BaWN3 [P21/c]
functional: HSE06
calculated band gap: 2.4 eV

F1 In1 O3 Te1 [No. 14]
functional: HSE06+D3
calculated band gap: 4.9 eV

Fe3 Na3 O8 Ti1 [No. 10], start: r²SCAN
functional: spin-polarised G0W0@r2SCAN (with r2SCAN+U's spin-orbit coupling added)
band gap by G0W0 from r2SCAN with spin-orbit coupling: 2.84 eV
splitting of the conduction edge between the spins by G0W0 from r2SCAN with spin-orbit coupling: 0.00 eV
margin from the conduction edge up to the lowest empty d level by G0W0 from r2SCAN with spin-orbit coupling: 0.00 eV

trechmannite (AgAsS2), (4-1-32)-oriented surface
functional: r2SCAN+rVV10
surface energy: 0.4 J/m2

S2 Sc3 [No. 166]
functional: r²SCAN
elongation of the equilibrium shape: 1.2
flatness of the equilibrium shape: 1
share of the equilibrium shape on its main form of face: 100 %
mean surface energy of the equilibrium shape: 0.729 J/m²
formation energy of a 5 nm particle: -1.557 eV per atom
sphericity of the equilibrium shape: 0.80

Ca2AgSn2 [C2/m]
functional: r²SCAN
density: 5.23 g/cm³
energy above competing phases: 10 meV/atom
cohesive energy: 3.34 eV/atom
states at Fermi level: 0.33 per eV per atom

SrGd2O4 [Pnma]
functional: HSE06
calculated least direct gap: 5.07 eV
calculated band gap with spin-orbit coupling: 5.04 eV

Au2 Nb3 [No. 139]
functional: r2SCAN+rVV10
volume: 18 Å³/atom
measured: volume 17.34 Å³/atom (diffraction)

O6 Re1 Sb1 [No. 225]
functional: r²SCAN
net magnetic moment: 0.0 μB/atom

PtCr7N16 [Amm2]
functional: r²SCAN
formation energy: -0.1 eV/atom

In3 Nb1 Rh4 [No. 139]
functional: r²SCAN
formation energy: -0.5 eV/atom

Hf1 Te3 (102) [No. 11]
functional: r2SCAN+rVV10
remark: perhaps lowered by a distortion
surface energy: 0.3 J/m2

MgAl2S4 [Pnma]
functional: r2SCAN+rVV10
elongation of the equilibrium shape: 1.13
flatness of the equilibrium shape: 1.12
share of the equilibrium shape on its main form of face: 27 %
mean surface energy of the equilibrium shape: 0.76 J/m²
formation energy of a 5 nm particle: -1.306 eV per atom
sphericity of the equilibrium shape: 0.94

H1 Hf4 N2 Si1 [No. 63]
functional: r²SCAN
formation energy: -1.2 eV/atom

Ru7 W1 [No. 225]
functional: r²SCAN
bulk modulus: 332 GPa

C1 Ga3 N3 Si1 (001) [No. 6]
functional: r²SCAN
remark: may be polar
surface energy: 2.2 J/m2